Simulation summary

At the DFT (PBEsol) level, HfSn2SiO8 (Pmmm) (-1% biaxial strain in the (001) plane) shows a mean atomic volume of 11.1 A^3/atom.
At the DFT (r2SCAN) level, Cr2B (I4/mcm) shows a mean atomic volume of 9.2 A^3/atom. Experimentally, it has a volume of 9.67 Å³/atom (diffraction).
At the DFT (PBE) level, IrPt2NiSi4 (Pm) shows a mean atomic volume of 14.4 A^3/atom.
According to DFT (PBE), cubic double perovskite strontium nickel tungstate (at 2 GPa) has a mean atomic volume of 12.4 A^3/atom. Experimentally, Sr2NiWO6 (I4/m) at ambient pressure has a volume of 12.22 Å³/atom (diffraction).
At the DFT (r2SCAN) level, PdSe (P63/mmc) shows a mean atomic volume of 18.4 A^3/atom. When PdSe (P42/mbc) is measured, the volume is 19.50 Å³/atom (153 K, diffraction).
At the DFT (r2SCAN) level, titanium monosilicide (TiSi) (Fm-3m) shows a mean atomic volume of 16.5 A^3/atom.
According to DFT-LDA, chromium(III) selenide (Cr2Se3) (R-3) has a mean atomic volume of 17.5 A^3/atom. In experiments on Cr2Se3 (R-3), the volume is 19.49 Å³/atom (diffraction).
At the DFT (PBEsol) level, bcc tantalum shows a mean atomic volume of 17.7 A^3/atom. Experiment gives Ta (Im-3m) a volume of 18.01 Å³/atom (diffraction).
At the PBE+U level, CsCoCrF7 (Cmcm) shows a mean atomic volume of 15.9 A^3/atom.
At the DFT (PBEsol) level, ruthenium nitride (RuN) (P-62m) shows a mean atomic volume of 10.5 A^3/atom.
At the DFT (PBEsol) level, Ga4PAsSb2 (Cm) (under biaxial strain of +0.8% in the (001) plane) shows a mean atomic volume of 25.0 A^3/atom.
At the MACE-MPA-0 (machine-learned potential) level, Y8O8STe3 (P4/mmm) shows a mean atomic volume of 18.7 A^3/atom.
According to r²SCAN+rVV10, B2 ScCd (Pm-3m) has a mean atomic volume of 21.6 A^3/atom.
According to DFT (PBEsol), RbCaInP2 (P-4m2) (-1.2% biaxial strain in the (001) plane) has a mean atomic volume of 32.7 A^3/atom.
According to DFT-LDA, Zn6B2C3O3 (Pmm2) (at 9 GPa) has a mean atomic volume of 9.8 A^3/atom.
At the PBE+D3(BJ) level, TaAsBr (P-6m2) shows a mean atomic volume of 20.5 A^3/atom.